Calculations on BaThN2 (P6_3/mmc) with the study of doping limits (r²SCAN, against HSE06's band edges) yield an n-type Fermi-level limit below E_C of -0.92 eV and a p-type dopability limit above the valence band edge of 0.77 eV.
Calculations on the (001) surface of SrZrTe3 (Pnma) with r²SCAN+rVV10 yield a specific surface energy of 0.5 J m⁻².
Calculations on the (100) surface of KCr4O8 (I4/m) with RPBE yield a DFT (RPBE) adsorption energy for O* of 1.07 eV, a DFT (RPBE) adsorption energy for Cl* of -0.37 eV and a difference in energy of adsorption (O minus Cl) at the GGA-RPBE level of 1.45 eV.
Calculations on Ba3GaO5 (I4/mcm) with r2SCAN yield a net magnetic moment μ of 0.1 μ_B/atom.
With r2SCAN, we obtain for CuSCN (P6_3mc) a bulk modulus B_0 of 53 GPa.
Calculations on the (001) surface of Mg2ZrSn (P4/nmm) with r2SCAN yield a specific surface energy of 0.7 J m⁻².
With r2SCAN, we obtain for MgHgSi2P4 (I-4) a mean atomic volume of 21 Å3/atom.
Calculations on Fe3Ni3P2 (C2) with r2SCAN yield a bulk modulus B_0 of 183 GPa.
Calculations on a neutral Cd-site vacancy (V_Cd) in Cd3Te2S (Fdd2) (in the cadmium-rich limit) with r²SCAN+rVV10 yield a defect formation enthalpy ΔH_f of 2.8 eV.
Calculations on Mn2VGe (F-43m) with r2SCAN yield a crystallographic density D_x of 6.76 g cm⁻³, an E_compound − E_competing phases of 53 meV atom⁻¹, a cohesive energy of 3.95 eV per atom and a D(E_F) of 0.20 per eV per atom.
Calculations on the (0001) surface of SrCu (P6_3/mmc) with RPBE yield a DFT (RPBE) adsorption energy for N* of 0.01 eV.
With r²SCAN+rVV10, we obtain for Nd4O4Se3 (Amm2) (remark: 4f moments left out) a net magnetic moment μ of 0.0 μ_B/atom.
Calculations on Mg4VO5 (C2/m) with r²SCAN+U yield a calculated E_gap of 2.6 eV.
With the study of a defect (r²SCAN, along one configuration coordinate), we obtain for a Fe-for-Sn substitution (Fe_Sn) in ZnIn2SnP4 (I-42m) a full width at half height of the defect luminescence band at 300 K of 0.18 eV.
Calculations on BaAs2O6 (C2/c) with HSE06 yield a calculated E_gap of 5.0 eV.
Calculations on γ2-Mn5Al8 (R3m) with r2SCAN yield a crystallographic density D_x of 4.39 g cm⁻³, a cohesive energy of 3.70 eV per atom and a D(E_F) of 0.392 per eV per atom.
Calculations on Ba12PtAu6 (Im-3) with r2SCAN yield a mean atomic volume of 40 Å3/atom.
With G₀W₀@r²SCAN, we obtain for LiAsSe2 (Cc) (atoms: as cut) a calculated E_g^G₀W₀ of 0.96 eV. Experimentally, it has a band gap of 1.11 eV (powder).
With r2SCAN, we obtain for YRhSi (Pnma) a bulk modulus B_0 of 131 GPa.
With r²SCAN+rVV10, we obtain for the (110) surface of YPt3Ge (P4mm) a specific surface energy of 1.7 J m⁻².
With HSE06, we obtain for Li2GeTe3 (Imm2) a calculated minimum direct band gap of 0.73 eV.
With r2SCAN, we obtain for the (10-10) surface of Ba2Pd12Ge7 (P-6) a specific surface energy of 0.9 J m⁻².
With r2SCAN, we obtain for the (01-15) surface of Ca2Al3Sn (R-3m) a specific surface energy of 0.8 J m⁻².
With r²SCAN+rVV10, we obtain for the (10-1) surface of Ba2LaAg5Se6 (C2/m) a specific surface energy of 0.6 J m⁻².